First-principles data

Task: estimate the hybrid DFT (HSE06) result for In-site Tl in AgInSSe (space group I212121, #24) (1 out of 8).
Answer: lattice constant a 5.978 Å, lattice constant b 6.101 Å, lattice constant c 11.66 Å, mean distance from the doped site to its 4 nearest neighbours 2.605 Å and change in volume per atom 0.465 %

Task: estimate the DFT (r2SCAN) result for Cu2ZnSnSe4 (space group I-42m).
Answer: lattice constant a 5.691 Å and lattice constant c 11.42 Å
When it is measured, a = 5.696, c = 11.385 Å.

Q: What does DFT (r2SCAN) give for In substituting for Ge (next to 4 Ge) in Ge3Si (space group Pmm2) (1 in 24)?
A: The lattice constant a is 3.944 Å, the lattice constant b is 6.577 Å, the lattice constant c is 6.891 Å, the mean distance from the doped site to its 4 nearest neighbours is 2.577 Å and the change in volume per atom is 1.386 %.

Task: estimate the DFT (r2SCAN) result for N-site C (site 2 of 4) in ordered Hf0.125Zr0.875N (space group P-6m2, #187) (4.17% C-doped).
Answer: lattice constant a 3.185 Å, lattice constant c 21.93 Å, mean distance from the doped site to its 6 nearest neighbours 2.291 Å and change in volume per atom 0.336 %

Task: estimate the r2SCAN+rVV10 result for N-site O in ZnPbTi4N2 (space group P-6m2, #187) (12.5% O-doped).
Answer: lattice constant a 3.083 Å, lattice constant c 13.48 Å, mean distance from the doped site to its 6 nearest neighbours 2.128 Å and change in volume per atom -0.073 %

Task: estimate the DFT (r2SCAN) result for Ce-site Y in CeFe2P2 (space group I4/mmm, #139) (1 out of 5).
Answer: lattice constant a 3.793 Å, lattice constant c 10.06 Å, mean distance from the doped site to its 16 nearest neighbours 3.088 Å and change in volume per atom -1.388 %

Q: What does DFT (r2SCAN) give for Nb-site W (site 3 of 3) in Ti2Nb4N3 (space group Cm, #8) (1 out of 12)?
A: The lattice constant a is 5.263 Å, the lattice constant b is 9.060 Å, the lattice constant c is 4.880 Å, the mean distance from the doped site to its 3 nearest neighbours is 2.119 Å and the change in volume per atom is -0.729 %.

Q: What does DFT (r2SCAN) give for Mg-site Ag in half-Heusler MgNiSb (1 out of 8)?
A: The lattice constant a is 6.034 Å, the mean distance from the doped site to its 4 nearest neighbours is 2.627 Å and the change in volume per atom is 0.052 %.

Task: estimate the hybrid DFT (HSE06) result for InGa2BAs4 (space group Cm, #8).
Answer: lattice constant a 13.09 Å, lattice constant b 3.909 Å, lattice constant c 6.844 Å, density 5.429 g/cm³, mean distance to the nearest neighbour 2.293 Å and β of the conventional cell 99.44 °

Task: estimate the DFT (r2SCAN) result for MoAl12 (space group Im-3, #204).
Answer: lattice constant a 7.536 Å
Measurements on it find a = 7.582 Å (cubic).

Q: What does DFT (r2SCAN) give for Si-site Sn in X1-Lu2SiO5 (1 out of 4)?
A: The lattice constant a is 9.173 Å, the lattice constant b is 6.729 Å, the lattice constant c is 6.636 Å, the mean distance from the doped site to its 4 nearest neighbours is 1.932 Å and the change in volume per atom is 4.034 %.

Task: estimate the DFT (r2SCAN) result for Fe3Al2Si3 (space group P-1).
Answer: lattice constant a 4.561 Å, lattice constant b 6.271 Å and lattice constant c 7.392 Å
As measured, it has a = 4.651, b = 6.326, c = 7.499 Å (X-ray diffraction, on the paper's own axes).

Q: What does DFT (r2SCAN) give for MgCd3Hg2S6 (space group Cm)?
A: The lattice constant a is 13.72 Å, the lattice constant b is 4.149 Å and the lattice constant c is 11.70 Å.

Q: What does DFT (r2SCAN) give for Sc4PdCu2Ga (space group R-3m, #166)?
A: The lattice constant a is 4.636 Å and the lattice constant c is 22.77 Å.

Q: What does DFT (r2SCAN) give for Pd-site Ag (site 1 of 3) in La2Pd3Si3 (space group Pmmn, #59) (1 out of 12)?
A: The lattice constant a is 4.279 Å, the lattice constant b is 4.283 Å, the lattice constant c is 17.38 Å, the mean distance from the doped site to its 4 nearest neighbours is 2.572 Å and the change in volume per atom is 0.565 %.

Task: estimate the DFT-PBEsol result for Mg3Gd (space group Fm-3m, #225) (remark: not the ground state).
Answer: lattice constant a 7.279 Å, density 3.964 g/cm³, mean distance to the nearest neighbour 3.152 Å and shortest distance between two atoms 3.152 Å
In experiments on it, a = 7.324 Å (BiF3 type).

Q: What does hybrid DFT (HSE06) give for Lu-site Pd in LuVO4 (space group C2/c, #15) (1 out of 4)?
A: The lattice constant a is 4.953 Å, the lattice constant c is 11.10 Å, the mean distance from the doped site to its 8 nearest neighbours is 2.360 Å and the change in volume per atom is -0.404 %.

Task: estimate the DFT (r2SCAN) result for W substituting for Cd in rock-salt CdS (space group Fm-3m) (1 in 16).
Answer: lattice constant a 5.449 Å, mean distance from the doped site to its 6 nearest neighbours 2.529 Å and change in volume per atom -0.224 %

Q: What does DFT-PBEsol give for Mo substituting for Co in MnCoGe (space group P63/mmc) (1 in 12)?
A: The lattice constant a is 4.058 Å, the lattice constant c is 5.019 Å, the mean distance from the doped site to its 11 nearest neighbours is 2.603 Å and the change in volume per atom is 1.777 %.

Task: estimate the DFT (r2SCAN) result for Pt-site Au in Cs3PtH5 (space group P4/mbm, #127) (1 out of 4).
Answer: lattice constant a 8.304 Å, lattice constant c 6.191 Å, mean distance from the doped site to its 4 nearest neighbours 1.628 Å and change in volume per atom 2.937 %

Q: What does DFT-PBEsol give for Sc-site Lu in Heusler ScCo2Sn (1 out of 8)?
A: The lattice constant a is 6.136 Å, the mean distance from the doped site to its 8 nearest neighbours is 2.691 Å and the change in volume per atom is 0.870 %.

Q: What does DFT (r2SCAN) give for O substituting for N in MgLa4N (space group P-1) (1 in 6)?
A: The lattice constant a is 6.473 Å, the lattice constant b is 7.087 Å, the lattice constant c is 8.366 Å, the mean distance from the doped site to its 6 nearest neighbours is 2.593 Å and the change in volume per atom is -0.395 %.

Q: What does DFT (r2SCAN) give for S-site Te in PdAsS (space group P213, #198) (1 out of 8)?
A: The lattice constant a is 6.047 Å, the mean distance from the doped site to its 4 nearest neighbours is 2.614 Å and the change in volume per atom is 2.791 %.

Q: What does DFT (r2SCAN) give for Pd5BiSe (space group P4/mmm)?
A: The lattice constant a is 4.177 Å and the lattice constant c is 7.026 Å.

Q: What does DFT (r2SCAN) give for Sn3Ge8Si (space group Pmm2, #25)?
A: The lattice constant a is 4.141 Å, the lattice constant b is 4.163 Å and the lattice constant c is 17.74 Å.

Task: estimate the r2SCAN+D3(BJ) result for As substituting for Se (site 1 of 3) in TaSn2S3Se3 (space group P3m1) (1 in 12).
Answer: lattice constant a 3.630 Å, lattice constant c 18.32 Å, mean distance from the doped site to its 3 nearest neighbours 2.669 Å and change in volume per atom -0.164 %

Q: What does DFT (r2SCAN) give for PtSi2 (space group Pnnm)?
A: The lattice constant a is 5.622 Å, the lattice constant b is 6.044 Å, the lattice constant c is 2.823 Å, the density is 8.699 g/cm³, the mean distance to the nearest neighbour is 2.391 Å and the shortest distance between two atoms is 2.357 Å.

Q: What does DFT (r2SCAN) give for a 2D sheet of WMo2Se4Te2?
A: The lattice constant a is 3.400 Å, the lattice constant b is 17.62 Å and the height between the outermost atoms is 3.550 Å.

Q: What does DFT-PBEsol give for a (001) film of Ti2NbGe6 (about 14 Å thick ({0001} on the underlying hexagonal axes))?
A: The lattice constant a is 4.901 Å, the lattice constant b is 8.475 Å, the mean distance to the nearest neighbour is 2.631 Å and the height between the outermost atoms is 11.44 Å.

Task: estimate the hybrid DFT (HSE06) result for IrAsTe (space group P213, #198).
Answer: lattice constant a 6.168 Å, density 11.18 g/cm³, mean distance to the nearest neighbour 2.536 Å and shortest distance between two atoms 2.505 Å
Experiment gives IrAsTe (pyrite type, Pa-3) a density of 11.19 g/cm³ (298 K, X-ray density).

Task: estimate the DFT-PBEsol result for Ba-site Hf in cubic BaZrO3 (1 out of 8).
Answer: lattice constant a 4.168 Å, mean distance from the doped site to its 12 nearest neighbours 2.759 Å and change in volume per atom -0.958 %

Q: What does DFT (r2SCAN) give for W-site Cr in Ti3W3Al2 (space group R32, #155) (1 out of 12)?
A: The lattice constant a is 7.115 Å, the lattice constant c is 8.573 Å, the mean distance from the doped site to its 14 nearest neighbours is 2.886 Å and the change in volume per atom is -0.805 %.